Simulation summary

Formula	Symmetry	System	Theory	Average volume per atom [Å³/atom]	experimental value
Ti6Ga2BC	Fm-3m	-	SCAN+rVV10	15	-
VCr7	Pm-3	-	SevenNet-0 (machine-learned potential)	12	-
rhombohedral cadmium tin telluride Cd$_{4}$SnTe$_{5}$	R3m	-	PBEsol+D3(BJ)	35	-
CdBi4Sb4Se	R3m	-	r2SCAN	41	-
hexagonal manganese mononitride	P$\bar{6}$2m	-	PBEsol	9	-
LiCuIn2Te2Se2	Fmm2	-	PET-OMat-S (machine-learned potential)	29	-
rhombohedral BaSrI$_{2}$Cl$_{2}$	R3m	-	HSE12	39	-
orthorhombic tin(IV) sulfide	Pna2$_{1}$	-	r2SCAN	29	-
Cs2Li3I5	C2/m	at 2 GPa	r2SCAN	35	-
BaSbO3	R-3	-	vdW-DF2	16	-
rhombohedral lithium cadmium zinc antimonide Li$_{2}$CdZnSb$_{2}$	R3m	-	LDA	22	-
α-magnesium sulphate	-	-	PBEsol	11	volume = 10.96 Å³/atom (4 K, diffraction)
monoclinic Pt$_{5}$In intermetallic	P2/m	-	PBEsol	16	-
orthorhombic LaTiNO$_{2}$	I2$_{1}$2$_{1}$2$_{1}$	-	PBEsol	12	-
hexagonal TiWS$_{2}$Te$_{2}$	P$\bar{6}$m2	+1% [11$\bar{2}$0] uniaxial strain	rVV10	23	-
2H-tungsten disulphide	-	-	MACE-MPA-0+D3(BJ) (machine-learned potential)	18	volume = 17.68 Å³/atom (diffraction)